Computed values

Within HSE06, Rh3Co2 (Cmmm) is found to have a calculated band gap of 0.00 eV.
BaLa2O4 (Cmcm) was studied in DD-r²SCANH, where its calculated band gap equals 4.88 eV.
Within evGW@r²SCAN, Mg<sub>4</sub>SSe<sub>2</sub>Te (Ama2) is found to have a calculated band gap of 3.68 eV.
CsNa2Au3Sb2 (R-3m) was studied in r²SCAN, where its calculated band gap equals 0.55 eV.
ZnSb<sub>2</sub>O<sub>6</sub> (C2/m) was studied in HSE06, where its calculated band gap equals 2.57 eV. Measurements on ZnSb2O6 (P42/mnm) find an optical gap of 3.38 eV (the weak onset of a forbidden direct transition, at an unstated temperature, from a Tauc plot, on a single crystal).
La<sub>3</sub>Pd<sub>2</sub>Ge<sub>4</sub> (C2/m) was studied in MVS, where its calculated band gap equals 0.00 eV.
Within HSE06, Ta<sub>5</sub>TiGa<sub>2</sub>C<sub>2</sub> (Amm2) is found to have a calculated band gap of 0.00 eV.
Within MS2, TaCoNiTi (F-43m) is found to have a calculated band gap of 0.00 eV.